First-principles data

With PBEsol+DMFT, we obtain for CoNi₂In₃ (P3̄m1) a maximum PM-phase persistent d-shell moment of 0.572 μ_B, a maximum short-time (τ = 0) d-shell moment of 1.447 μ_B and a quasiparticle mass enhancement of 1.679.
With DFT-r2SCAN, we obtain for Ba₂AuCuAs₂ (P6̄m2) (at 2 gigapascals) an a-axis length of 4.437 Å, a lattice parameter c of 9.013 Å, a density of 7.403 g/cm³, an average nearest-neighbor distance ⟨dNN⟩ of 2.839 Å, a shortest bond length from Ba to its first coordination sphere of 3.394 Å and a first-shell Ba bond distance (max.) of 3.429 Å.
With WC, we obtain for TiFePd2 (I4/mmm) (remark: doubtful) a calculated Eg of 0.0 eV.
With DFT-r2SCAN, we obtain for Pb₂SnSe₃ (P3̄m1) a volume of 29 Å³ per atom.
With DFT-PBEsol, we obtain for double perovskite LiLa₂RuO₆ a volume of 12 Å³ per atom. Measurements on it find a volume of 12.20 Å³/atom (diffraction).
With PET-OMat-S (machine-learned potential), we obtain for Ti₃C₂N (Immm) a lowest zone-center optical phonon frequency (negative if imaginary) of 256.4 cm^-1.
With r2SCAN+D3(BJ)-ATM, we obtain for rubidium bromide (R3m) (using the RbCl cell parameters) a directional harmonic mean hole mass ⟨1/mh*⟩⁻¹ of 1.248 m_0.
Calculations on SmAsSe (P4/nmm) (-3.6% biaxial strain in the (001) plane) with SevenNet-0 (machine-learned potential) yield a volume of 23 Å³ per atom.
With r2SCAN+rVV10, we obtain for Sr₄Ni₃Sb (Pmm2) a volume of 27 Å³ per atom.
Calculations on full-Heusler ZrCo₂Ga with SOGGA yield a density of states within about 0.2 eV of the Fermi energy of 0.477 states/eV per atom, an avg. Fermi velocity vF of 3.178 10⁵ m/s, a spin polarization near the Fermi level of 62.84 % and a maximum local spin moment of 0.561 μ_B.
Calculations on HfZr₃Se₆Te₂ (P3m1) (at 1.5 gigapascals) with r2SCAN+D3(BJ) yield a volumetric strain of -4.275 %.
Calculations on HgZn₂S₂Se (P3m1) with DFT (LDA) yield a ΔHf of -0.6 eV/atom.